Calculated properties

Ca2 Ga1 Ir2 Si1 [P4mm]
functional: DFT-LDA
density of states N(E) averaged over approximately EF ± 0.4 eV: 0.433 states/eV per atom

Rh3 Ru11 [P3m1]
functional: DFT-LDA
density of states N(E) averaged over approximately EF ± 0.4 eV: 0.952 states/eV per atom

MgAl2O4 spinel [Fd-3m], Lu substituting for Mg, 1 in 8
functional: hybrid DFT (HSE06)
calculated width of the largest electronic gap close to EF: 6.678 eV
calculated energy of the lowest unoccupied state relative to the highest occupied state: 0.000 eV

thortveitite-type Y₂Si₂O₇
functional: DD-RSH-CAM
calculated width of the largest electronic gap close to EF: 8.759 eV
calculated energy of the lowest unoccupied state relative to the highest occupied state: 8.759 eV

Ag2 Au4 Ca1 [I4/mmm]
functional: PET-OMat-S (machine-learned potential)
atomic volume: 20.1 Å3/atom

C1 Y3 [R-3m], (11-20) surface plane, slab thickness = 3.5 Å
functional: DFT (PBEsol)
density of states N(E) averaged over approximately EF ± 0.2 eV: 1.165 states/eV per atom

Mo8 Nb3 W1 [Immm], (0 0 1) surface plane, slab thickness = 4.7 Å
functional: hybrid DFT (HSE06)
calculated band-gap energy: 0.00 eV

Pd12 W1 [Im-3]
functional: DFT (PBEsol)
incompressibility: 193 GPa

Br3 Cs1 Pb1 [Cmcm]
functional: rSCAN
remark: doubtful: it includes the strain energy of another functional's geometry
formation energy from the elements: -1.58 eV/atom

B4 Mo2 Nb1 V1 [Amm2], B-site C (site 1 of 3), substitution level 1/12
functional: hybrid DFT (HSE06)
density of states N(E) averaged over approximately EF ± 0.4 eV: 0.342 states/eV per atom

H4NI [P4/nmm], sheet, 1 layer
functional: DFT-LDA
electron affinity (EA): 2.47 eV

At1 Co1 O6 Ra1 [P312], (11-20) surface plane, slab thickness = 5.2 Å
functional: DFT (r2SCAN)
VBM depth below vacuum: 5.64 eV

Mn1 S5 Se1 Ti2 [Cm]
functional: hybrid DFT (HSE06)
net magnetization: 0.33 μB/atom

SrSnO3 [Imma]
functional: mBEEF
calculated width of the largest electronic gap close to EF: 2.504 eV
calculated energy of the lowest unoccupied state relative to the highest occupied state: 2.504 eV
observed: SrSnO3 (Pnma): band gap 3.9 eV (powder, 295 K, UV-Vis-NIR reflectance)

1T-NbSe₂ [P-3m1], Nb-site Ni, with 25% nickel
functional: rVV10
density of states N(E) averaged over approximately EF ± 0.4 eV: 0.617 states/eV per atom

Nb1 O8 Ti2 V1 [Imm2], (0 1 0) surface plane, slab thickness = 9.8 Å
functional: hybrid DFT (HSE06)
net magnetization: 0.17 μB/atom

Ac1 Na1 Pb2 S4 [I4/mmm], (1 0 0) surface plane, slab thickness = 8.9 Å
functional: DFT (PBEsol)
specific surface energy: 0.40 J/m²

PbTe2 [Pa-3], (001) surface, 11.4 Å film
functional: WC
electron affinity (EA): 3.70 eV

Ti4MnSe8 [I-4m2]
functional: DFT (PBEsol)
density of states N(E) averaged over approximately EF ± 0.4 eV: 0.645 states/eV per atom
spin polarization P close to the Fermi level: 27.56 %
maximum spin magnetic moment on a single atom: 3.929 Bohr magnetons

Ge2 Rh2 Tb1 [I4/mmm]
functional: PBEsol+DMFT
max. long-lived d moment (PM state): 0.038 Bohr magnetons
maximum equal-time d-shell moment: 1.194 Bohr magnetons
m*/m_band: 1.056

C1 Mn1 O3 [P2/c], (0 1 0) surface plane, slab thickness = 14.3 Å
functional: MS-B86bl
remark: not the ground state
maximum spin magnetic moment on a single atom: 4.599 Bohr magnetons

La6CN2 [P-1], (001) surface, 8.3 Å film
functional: DFT (r2SCAN)
remark: doubtful: it includes the strain energy of another functional's geometry
specific surface energy: 0.66 J/m²

Ca2 Ru1 Zn3 [R-3m], Ca-site Eu, substitution level 1/8
functional: DFT (PBEsol)
substitution energy: -0.05 eV

Al3 O6 Y1, (100)-cut slab, thickness t ≈ 10 Å (ordered-cell indices), In substitution at the outermost Al sites
functional: DFT-LDA
remark: doubtful: the cells may differ in a second way, such as a distortion that only some of them made, so their differences needn't come from the stated change
electron affinity (EA): 3.68 eV